Computed values

Compound & Space group & Case & Theory & Formation energy from the elements [eV atom⁻¹] & measured \\
\hline
NaAlSiO4 & Cc & - & hybrid DFT (HSE06) & -2.85 & NaAlSiO4 (nepheline, P63): formation enthalpy -2090.4 kJ/mol (298 K) \\
ZnBeSi$_4$O$_{10}$ & P2, monoclinic & - & DFT (r2SCAN) & -2.83 & - \\
Rh$_4$InAs$_3$ & Imm2, orthorhombic & - & DFT (r2SCAN) & -0.55 & - \\
LiZnN & P4/nmm & - & rev-vdW-DF2 & -0.28 & LiZnN (F-43m): formation enthalpy -0.475 eV/atom (powder, high-temperature oxide melt drop solution calorimetry) \\
K2AgIn3Se6 & C2/c & - & r2SCAN+rVV10 & -0.91 & - \\
MgZn$_3$Ti$_2$O$_8$ & C2/c, monoclinic & - & DFT (r2SCAN) & -2.56 & - \\
MgGe$_2$Sb$_2$S$_2$ & P$\bar{3}$m1, trigonal & - & r2SCAN+rVV10 & -0.51 & - \\
NaNbO$_2$(OH)$_2$ & Pnc2, orthorhombic & - & DFT (r2SCAN) & -2.04 & - \\
Mo$_5$SiP$_2$ & I4/mcm, tetragonal & - & DFT (r2SCAN) & -0.38 & - \\
SnPO3F & P1 & - & DFT (PBEsol) & -2.10 & - \\
Zn$_2$GeSe$_4$ & P$\bar{4}$2m, tetragonal & - & r2SCAN+rVV10 & -0.58 & - \\
Rb$_2$NaInO$_3$ & Cmme, orthorhombic & - & hybrid DFT (HSE06) & -1.37 & - \\
Zr2AsTe2 & R-3m & - & r2SCAN+rVV10 & -1.19 & - \\
CuZnAl & F$\bar{4}$3m, cubic & - & DFT (r2SCAN) & -0.05 & - \\
TiRu$_3$ & Pm$\bar{3}$m, cubic & - & DFT (r2SCAN) & -0.20 & - \\
CsCdP & Cmcm & - & hybrid DFT (HSE06) & -0.28 & - \\
CaB$_2$O$_2$S$_2$ & R$\bar{3}$, rhombohedral & - & DFT (r2SCAN) & -2.00 & - \\
CsLiHfS$_3$ & Cmcm, orthorhombic & - & DFT (r2SCAN) & -1.74 & - \\
SrSeS & Ima2 & - & HSE06+D3 & -1.63 & - \\
BaPtSb & P6$_3$/mmc, hexagonal & - & r2SCAN+rVV10 & -1.06 & - \\
KLi$_2$In$_2$As$_3$ & P$\bar{4}$m2, tetragonal & - & DFT (r2SCAN) & -0.61 & - \\
ZnAlSbS & R3m & - & r2SCAN+rVV10 & -0.53 & - \\
strontium metaniobate & C2/m, monoclinic & - & DFT (r2SCAN) & -3.11 & - \\
Sc6Rh30Ge19 & P-6 & no spin & DFT (r2SCAN) & -0.73 & - \\
Rh$_2$AgH$_2$ & I4/mmm, tetragonal & - & DFT (r2SCAN) & 0.08 & - \\
CsGaO$_2$ & I$\bar{4}$2d, tetragonal & - & r2SCAN+rVV10 & -2.05 & - \\
rhombohedral perovskite mercury titanate & R$\bar{3}$c, rhombohedral & - & DFT (r2SCAN) & -2.08 & - \\
Pb$_3$O$_2$(CO$_3$) & Cmc2$_1$, orthorhombic & - & r2SCAN+rVV10 & -1.41 & Pb3O2(CO3) (Pnma): formation enthalpy -1142 kJ/mol (298 K) \\
LiCa$_2$SiN$_3$ & C2/m, monoclinic & - & DFT (r2SCAN) & -1.22 & - \\
CsZn2As2 & I4/mmm & - & DFT (PBEsol) & -0.33 & - \\
Mg$_3$Ni$_{20}$P$_6$ & Fm$\bar{3}$m, cubic & - & DFT (r2SCAN) & -0.48 & - \\
KCu$_8$Se$_2$ & Cmmm, orthorhombic & - & DFT (r2SCAN) & -0.26 & - \\